{"compound": "ScPd5P", "space_group": "P4/mmm", "method": "r2SCAN", "free-carrier plasma frequency [eV]": 3.19, "√⟨v_F²⟩ [×10⁵ m/s]": 4.90, "product of resistivity and mean free path [×10⁻¹⁶ Ω m²]": 27.5, "lowest plasma frequency ωp [eV]": 3.02, "maximum plasma frequency [eV]": 3.52, "resistivity–mean free path product along the best axis [×10⁻¹⁶ Ω m²]": 26.3}
{"compound": "MnMg8", "space_group": "I4/mmm, No. 139", "method": "r2SCAN", "cell volume per atom [Å³ per atom]": 21.6}
{"compound": "Cd3Se3O10", "space_group": "P21, No. 4", "experiment": "band gap = 4.39 eV (298 K, UV-vis diffuse reflectance)", "method": "r2SCAN", "r²SCAN energy gap without spin-orbit interaction [eV]": 3.93}
{"compound": "Zr5Fe4Au", "space_group": "P4/mmm", "method": "r2SCAN", "N(EF) with SOC [per eV per atom]": 0.74}
{"compound": "PtRuNbTa", "space_group": "Pmmm, No. 47", "method": "r2SCAN", "Im ε_inter at ħω = 0.5 eV": 69, "Im ε_inter at ħω = 0.75 eV": 30, "Im ε_inter at ħω = 1 eV": 16, "Im ε_inter at ħω = 1.25 eV": 13, "Im ε_inter at ħω = 1.5 eV": 17, "Im ε_inter at ħω = 2 eV": 27}
{"compound": "C14H15BrN2O", "space_group": "P21, No. 4", "method": "r²SCAN+rVV10", "C44 [GPa]": 8.4, "C55 [GPa]": 4.0, "C66 [GPa]": 2.9, "C15 [GPa]": 0.6, "C25 [GPa]": 0.6, "C35 [GPa]": -0.5}
{"compound": "HfCo2P2", "space_group": "I4/mmm", "method": "r2SCAN", "unscreened Drude plasma frequency ħω_p [eV]": 2.88, "minimum Drude plasma frequency over polarization directions [eV]": 2.57, "energy of the lowest-lying plasmon [eV]": 21.62, "percentage of solar radiation absorbed by an opaque slab [%]": 45, "fraction of daylight transmitted by a 10-nm-thick film [%]": 25, "hyperbolic bandwidth [eV]": 0.00}
{"compound": "InCuSc", "space_group": "Pmma, No. 51", "method": "r2SCAN", "reflectance at 450 nm [%]": 49, "reflectance at 550 nm [%]": 54, "reflectance at 633 nm [%]": 57, "reflectance at 650 nm [%]": 59}
{"compound": "AlCs3P2", "space_group": "P21/c, No. 14", "method": "r²SCAN+rVV10 shifted to the HSE06 gap", "long-wavelength refractive index": 2.32, "electronic dielectric constant": 5.37, "refractive index at 589 nm": 2.66, "double refraction at long wavelengths": 0.241, "double refraction for 589 nm light": 0.440, "threshold energy for direct absorption of 1 per micrometer [eV]": 2.13}
{"compound": "Zr2In", "space_group": "P63/mmc", "method": "r2SCAN", "formation energy per atom [eV/atom]": -0.34}
{"compound": "AlCu3Te4", "space_group": "P-43m, No. 215", "method": "r2SCAN", "dip position in the reflection spectrum [nm]": 640, "reflectance at the local minimum of the reflection spectrum [%]": 4}
{"compound": "La3O7As", "space_group": "C2/m, No. 12", "method": "r2SCAN", "average QTAIM charge of La [e]": 2.17, "average QTAIM charge of As [e]": 2.79, "average QTAIM charge of O [e]": -1.33}
{"compound": "AgCu3Ba2Sb4", "space_group": "P-4m2, No. 115", "method": "r²SCAN+rVV10", "σ_abs/V for a small spherical nanoparticle in water at λ = 400–700 nm [μm²/μm³]": 12, "σ_abs/V for a small spherical nanoparticle in water at λ = 700–1350 nm [μm²/μm³]": 11}
{"compound": "Hf2ON2", "space_group": "P1, No. 1", "method": "r2SCAN", "C24 [GPa]": -0.6, "C25 [GPa]": 1.0, "C26 [GPa]": -7.3, "C34 [GPa]": 0.9, "C35 [GPa]": -0.6, "C36 [GPa]": 7.4}
{"compound": "Bi2In8Ir", "space_group": "P-1, No. 2", "method": "r2SCAN", "average QTAIM charge of Ir [e]": -1.27, "average QTAIM charge of In [e]": 0.23, "average QTAIM charge of Bi [e]": -0.28}
{"compound": "HfPoS", "space_group": "P3m1, No. 156", "method": "r²SCAN+rVV10", "reflectance at 450 nm [%]": 29, "reflectance at 550 nm [%]": 29, "reflectance at 633 nm [%]": 46, "reflectance at 650 nm [%]": 50}
{"compound": "AlNbTi", "space_group": "Pnma, No. 62", "method": "r2SCAN", "formation energy per atom [eV/atom]": -0.31}
{"compound": "SnAcCaN3", "space_group": "Pmmn, No. 59", "method": "r²SCAN with spin–orbit coupling", "valence-band spin splitting [meV]": 0.00, "spin-splitting coefficient αVB [eV Å]": 0.00, "conduction band spin-splitting energy [meV]": 0.00, "conduction-band spin-splitting coefficient α [eV Å]": 0.00}
{"compound": "V2PaInO8", "space_group": "I-4, No. 82", "method": "r2SCAN", "energy above the hull (EAH) [meV atom⁻¹]": 66, "atomization energy per atom [eV/atom]": 6.17, "mass density [g/cm3]": 6.91, "E_form (SOC) [eV/atom]": -2.771}
{"compound": "Bi7Cs3Se12", "space_group": "Cm, No. 8", "method": "r²SCAN+rVV10", "energy above the hull (EAH) [meV atom⁻¹]": 3, "atomization energy per atom [eV/atom]": 3.12, "mass density [g/cm3]": 6.43, "E_form (SOC) [eV/atom]": -0.638}
{"compound": "SnY3CN", "space_group": "P-3m1, No. 164", "method": "r²SCAN with spin–orbit coupling", "orbital moment of C for c-axis magnetisation [μB]": -0.003, "orbital magnetic moment of carbon with spins along the a axis [μB]": 0.000}
{"compound": "CsLaTeS", "space_group": "R3m", "method": "r²SCAN+rVV10", "first-neighbor distance r(La–S) [Å]": 2.94, "first-neighbor distance r(La–Te) [Å]": 3.22, "first-neighbor distance r(Cs–S) [Å]": 3.61}
{"compound": "MgLa2Si3", "space_group": "Fmmm, No. 69", "method": "r2SCAN", "Im ε_inter at ħω = 3 eV": 14, "Im ε_inter at ħω = 5 eV": 7.6}
{"compound": "Sn3GaAg", "space_group": "C2/m, No. 12", "method": "r2SCAN", "color coordinate L*": 87, "CIELAB a*": 0.00, "b* coordinate in CIELAB colour space": -2, "chroma C*": 2}